Simulation summary

LiAgScAlSe4 (space group I-4) by DFT (PBEsol) -> atomic volume 25 Å^3/atom
IrY4Te3 (space group #65), substitutional Lu on the Y site (next to 2 Ir and 4 Te), 1 in 16 by HSE06 hybrid DFT (remark: doubtful: the cells may differ in a second way, such as a distortion that only some of them made, so their differences needn't come from the stated change) -> DOS within ~0.4 eV of E_F 0.419 states/eV per atom
OsNbSb (space group #216) by r2SCAN meta-GGA -> cell parameter a 6.200 angstrom
Ti6Ni7Al16 (space group Fm-3m), neutral Ti vacancy, 29-atom cell by HSE06 hybrid DFT -> DOS within ~0.4 eV of E_F 0.329 states/eV per atom
cubic Laves phase Pt2Eu, substitutional Co on the Pt site, 1 in 16 by r2SCAN meta-GGA (remark: doubtful) -> total magnetic moment per cell 57.94 μB
GaAl7P7As (space group Cm) by vdW-DF3-opt1 -> calculated largest gap near E_F 1.461 eV, calculated E_gap (HOMO-LUMO) 1.461 eV
α-TeO2 by DFT (PBEsol) -> atomic volume 14 Å^3/atom [experiment: volume = 14.66 Å³/atom (diffraction)]
CaH12O6Cl2 (space group #150), neutral H interstitial, 42-atom cell, from the pure elements by optB86b-vdW (remark: doubtful: it includes the strain energy of another functional's geometry) -> defect formation energy 3.6 eV